Computed values

cubic perovskite lead hafnate | r2SCAN meta-GGA | D_calc 10.21 g/cm3 | E_coh 6.26 eV atom⁻¹
Ni5Si3 (space group P63/mcm, No. 193) | r2SCAN meta-GGA | volume 11.1 Å^3/atom
ZrGaGe (space group Cmcm), (131) surface | r2SCAN meta-GGA | surface energy per unit area 1.37 J/m^2
TiScN2 (space group R-3m, No. 166) | r2SCAN meta-GGA | elongation of the Wulff shape 1.01 | Wulff shape flatness 1 | percentage of total facet area from the dominant form in the equilibrium morphology 100 % | average surface energy γ_avg of the Wulff particle 1.41 J/m^2 | 5 nm particle formation energy -1.931 eV atom⁻¹ | sphericity of the equilibrium crystal shape 0.81
B1 niobium carbide(100) surface | PET-MAD, on structures that it relaxed and DFT didn't (remark: on (100), O next to Nb, H to C) | machine-learned force field (MLFF) energy of side-by-side H2O dissociation products at MLFF-optimized geometries -0.23 eV
OsNb2B2(111) surface (space group P4/mnc, No. 128) | GGA-PBEsol | surface energy per unit area 3.28 J/m^2
BaCuTeF (space group P4/nmm) | HSE06 hybrid DFT | calculated minimum direct band gap 1.90 eV; vs measured: band gap 2.3 eV
Zn31CaO16S16 (space group C2, No. 5) | r2SCANh | magnetic moment per atom 0.00 Bohr magnetons per atom
IrV6Si(211) surface (space group Pm-3, No. 200) | r2SCAN meta-GGA | surface energy per unit area 2.95 J/m^2
ScPS4 (space group P-1) | r2SCAN+rVV10 | volume 22.0 Å^3/atom
Mg4TeO7 (space group F-43m, No. 216) | HSE06 hybrid DFT | calculated energy gap 2.63 eV
Ag6MgLi3(010) surface (space group P21/m, No. 11) | r2SCAN meta-GGA | surface energy per unit area 0.80 J/m^2
WBi6O12 (space group R-3, No. 148) | r2SCAN meta-GGA | optical dielectric constant calculated with r2SCAN 6.06
MgB4 (space group Pnma) | r2SCAN+rVV10 | calculated minimum direct band gap 0.87 eV
Zn3MgS4 (space group P-43m, No. 215) | HSE06 hybrid DFT | calculated minimum direct band gap 3.58 eV; vs measured: Zn0.75Mg0.25S (alloy, P63mc): band gap 3.95 eV (film, 300 K, optical transmission)
BaAl5 (space group P6/mmm), (11-20) surface | r2SCAN+rVV10 | surface energy per unit area 0.97 J/m^2